Computed values

Task: estimate the DFT-PBE result for YGa$_2$ [P6/mmm].
Answer: enthalpy of formation -0.65 eV per atom
Experimentally, YGa2 (P6/mmm) has a formation enthalpy of -204.3 kJ/mol (powder, high-temperature direct synthesis calorimetry).

Task: estimate the DFT (LDA) result for a freestanding sheet of ScGeBiTe$_4$ [R3m] (1L) (remark: doubtful).
Answer: ionization potential 5.82 eV

Q: What does DFT-PBEsol give for Sc$_3$AlInN$_5$ [Imm2]?
A: The directionally averaged hole effective mass (harmonic mean) is 0.470 m0 and the mixing energy relative to Sc$_3$In$_2$N$_5$ and Sc$_3$Al$_2$N$_5$ in the Immm structure is 9.461 meV/atom.

Q: What does DFT-PBEsol give for a Si$_2$CGe(100) slab [Pmn2$_1$] (d$_{slab}$ = 5.1 Å)?
A: The DOS near E$_F$ (about ±0.2 eV) is 0.445 states/eV per atom.

Q: What does DFT-PBEsol give for TiSiO4 [Cmmm]?
A: The directionally averaged hole effective mass (harmonic mean) is 1.788 m0, the modulus of rigidity (Hill average) is 147.7 GPa, the VRH Young's modulus is 372.0 GPa, the ν$_{VRH}$ is 0.259 and the longitudinal wave velocity of the polycrystalline aggregate is 10.38 km s⁻¹.

Task: estimate the DFT-PBEsol result for a Sb atom occupying a Ge lattice site in a sheet of GeCrTe$_3$ (1 in every 6 substituted) (remark: doubtful).
Answer: ionization potential 4.99 eV

Task: estimate the DFT-PBEsol result for Cd2AsP3 [C2].
Answer: enthalpy of formation -0.08 eV per atom

Task: estimate the DFT-PBE result for a TiSiC$_2$(11$\bar{2}$0) slab [P3m1] (d$_{slab}$ = 6.5 Å).
Answer: ionization potential 4.18 eV

Q: What does DFT-PBEsol give for a neutral P-on-Al antisite defect in Ga$_2$AlP$_3$ [Imm2] (30-atom supercell)?
A: The theoretical largest eigenvalue gap in the neighborhood of the Fermi level is 0.863 eV and the theoretical HOMO-LUMO energy gap ΔE$_{HL}$ is 0.151 eV.

Q: What does DFT-r2SCAN give for the (11-20) surface of Al2PAs [P3m1] (11.8 Å film) (remark: doubtful: it includes the strain energy of another functional's geometry)?
A: The surface energy per unit area is 0.84 J m-2.

Task: estimate the DFT (LDA) result for a sheet of BiSbS3 [C2/m] (1 layer).
Answer: cleavage energy 0.27 J m-2

Task: estimate the DFT-PBE result for a CrFeTe$_2$(010) slab [Imm2] (d$_{slab}$ = 17.1 Å).
Answer: magnetization M 1.62 μ_B/atom

Q: What does DFT-PBE give for VTa$_2$NbO$_8$ [Cmm2]?
A: The lattice parameter a is 6.778 Å, the b lattice parameter is 6.850 Å and the lattice constant c is 6.050 Å.

Q: What does DFT-r2SCAN give for the (10$\bar{1}$0) surface plane of nickeline (nickel arsenide) [P6$_3$/mmc] (d$_{slab}$ = 15.6 Å)?
A: The theoretical E$_g$ is 0.00 eV.
In the lab, bulk NiAs (niccolite, P63/mmc) shows a band gap of 0 eV (metallic, no gap).

Q: What does DFT-PBEsol give for a HfZrSi$_2$(001) slab [P2$_1$/c] (d$_{slab}$ = 12.2 Å)?
A: The surface energy per unit area is 2.39 J m-2.

Q: What does PBE+D3(BJ) give for W$_4$S$_7$Te [Cm]?
A: The average layer spacing d$_{avg}$ is 6.277 Å.